Calculated properties

With SevenNet-0 (machine-learned potential), we obtain for Zr2TaTe6 (C2/m) (remark: doubtful: it includes the strain energy of another functional's geometry) a heat of formation of -0.71 eV per atom. With MACE-MPA-0 (machine-learned potential), we obtain for a (11-20) slab of LaYCu2O4 (P-3m1) (7.3-Å-thick slab) a surface formation energy of 0.79 J/m^2. Calculations on As substituting for Se (site 4 of 4) in TaW3S4Se4 (Cm) (1 in 8) with HSE06+D3(BJ) (remark: doubtful: it includes the strain energy of another functional's geometry) yield a substitutional energy of 1.92 eV. Calculations on a (1 1 0) slab of FeRhCoGa (F-43m) (4.1-Å-thick slab) with HSE06 (remark: doubtful: it includes the strain energy of another functional's geometry) yield a surface formation energy of 2.03 J/m^2. Calculations on an isolated sheet of PdPS (Pbcn) (2 layers thick) with r²SCAN+D3(BJ) yield a theoretical smallest valence-to-conduction band gap at the same k-point of 1.440 eV. In the lab, bulk PdPS (Pbcn) shows a band gap of 1.45 eV. Calculations on a (10-10) slab of Ag5Cu4 (P-3m1) (9.6-Å-thick slab) with HSE06 yield a WF of 4.15 eV. With r²SCAN+rVV10, we obtain for a (0 0 1) slab of Tl2CO3 (C2/m) (12.8-Å-thick slab) a theoretical smallest valence-to-conduction band gap at the same k-point of 3.262 eV. With HSE06, we obtain for a (1 0 0) slab of InAlO3 (Pnma) (7.9-Å-thick slab) a mean NN distance of 1.900 angstrom, a vertical distance between the film's topmost and bottommost nuclei of 7.027 angstrom and a shortest interatomic distance d_min of 1.797 angstrom.